DFT results

Compound; Symmetry; Case; Method; Remark; Result; measured
GeZr2O6; Immm; on the lattice of HfZr2O6; revPBE; -; electron effective mass m* 0.53 mₑ; -
Mg4WSiO8; P3m1; -; r²SCAN; -; "density ρ 4.701 g/cm3; ⟨dNN⟩ 1.849 angstrom; a-axis lattice constant 5.955 angstrom; unit-cell parameter c 5.027 angstrom; W-site bond length averaged over the 4 nearest neighbours 1.927 angstrom"; -
GaAlPSb; P3m1; -; LDA; without LO-TO splitting; ω_max(Γ) 385 cm-1; -
rock-salt scandium nitride; Fm-3m; -; LDA; -; "D(E) averaged from about 0.2 eV below to about 0.2 eV above EF 0.035 states/eV per atom; Hill shear modulus 172.2 GPa; Young's modulus (Voigt–Reuss–Hill average) 410.0 GPa; elastic stiffness coefficient c11 446.1 GPa; elastic stiffness coefficient c12 108.0 GPa; elastic stiffness coefficient c44 174.3 GPa"; -
ZrPtS4; -; 2D form, +1% uniaxial strain in its plane, at right angles to a shortest lattice vector; SevenNet-0 (machine-learned potential); without LO-TO splitting; ω_max(Γ) 317 cm-1; -
sinoite (disilicon dinitride oxide); -; +1% biaxial strain in the (001) plane; PBEsol; -; "longest Si bond length in the first coordination shell 1.742 angstrom; εzz (z normal to the (001) plane) -0.308 %"; -
Na2OsO4; P-62m; -3.6% biaxial strain in the (0001) plane; MACE-MPA-0 (machine-learned potential); -; cell volume per atom 12 Å3/atom; -
TaMo2; Fmmm; on the lattice of WMo2; LDA; -; calculated band-gap energy 0.0 eV; -
MnFeNi2; Pmmm; +2% biaxial strain in the (001) plane, other dimensions held; LDA (VWN); -; total magnetic moment per atom 0.0 μB per atom; -
zirconium titanate (ZrTiO4); Pmmn; -; r²SCAN; -; electron effective mass m* 1.03 mₑ; -
Ta3W2C5; C2/m; -3% biaxial strain in the (001) plane; PBEsol; -; cell volume per atom 10 Å3/atom; -
CsLi3S2; P-3m1; +2% biaxial strain in the (0001) plane; PBE; -; cell volume per atom 34 Å3/atom; -
low cristobalite (silica); -; -; HSE06@PBE; -; calculated band-gap energy 7.4 eV; SiO2 (phase not stated): band gap = 9.0 eV (indirect)
cubic barium titanate; -; -1.5% biaxial strain in the (001) plane; GW (G0W0@PBE); -; calculated band-gap energy 3.1 eV; unstrained BaTiO3 (Pm-3m): band gap = 3.41 eV (thermal gap from high-temperature equilibrium conductivity (above 600 C), conductivity minimum vs PO2)
alpha-strontium manganite; P63/mmc; +2.4% uniaxial strain along [1-100]; PBEsol; not the ground state; "largest on-site spin moment 2.643 Bohr magnetons; E_strained − E_unstrained 3.942 meV per atom; uniaxial stress (+ tensile, − compressive) 4.637 GPa"; unstrained SrMnO3 (Pm-3m): ordered moment = 2.6 μB (for Mn, 77 K, neutron diffraction)
MnBiGaTe4; -; 2D form, on the lattice of MnBiInTe4; PBE; -; "⟨dNN⟩ 2.900 angstrom; thickness between the outermost atoms 10.47 angstrom; Ga-site bond length averaged over the 6 nearest neighbours 3.039 angstrom"; -
Cu2ClBr; P3m1; -; r²SCAN; -; electron effective mass m* 0.23 mₑ; -
YAl2GaO6; R3; -; PBEsol; doubtful; hole effective mass (harmonic mean over directions) 2.453 mₑ; -
antifluorite sodium oxide; -; +2.4% biaxial strain in the (110) plane; PBEsol; -; "density ρ 2.357 g/cm3; ⟨dNN⟩ 2.393 angstrom; shortest Na nearest-neighbour distance 2.393 angstrom; longest Na bond length in the first coordination shell 2.449 angstrom; εzz (z normal to the (110) plane) -1.453 %"; unstrained Na2O (Fm-3m): density = 2.395 g/cm³
lithium thiogallate (LiGaS2); R-3m; -; SCAN; -; formation energy from the elements -1.0 eV atom⁻¹; -
HfMoCN; P3m1; -1.5% biaxial strain in the (0001) plane; PBEsol; -; εzz (z normal to the (0001) plane) 0.788 %; -
WSTe; P-6m2; -1.2% biaxial strain in the (0001) plane; PET-MAD-S 1.6+D3(BJ) (machine-learned potential); without LO-TO splitting; ω_max(Γ) 417 cm-1; -
Sr3Ni2O5; Immm; -2.4% biaxial strain in the (100) plane; vdW-DF2; -; total magnetic moment per atom 0.1 μB per atom; -
ThPt2Si2; I4/mmm; -1.2% biaxial strain in the (100) plane; PBEsol; -; lowest optical phonon frequency at Γ (imaginary shown as negative) 50.88 cm-1; -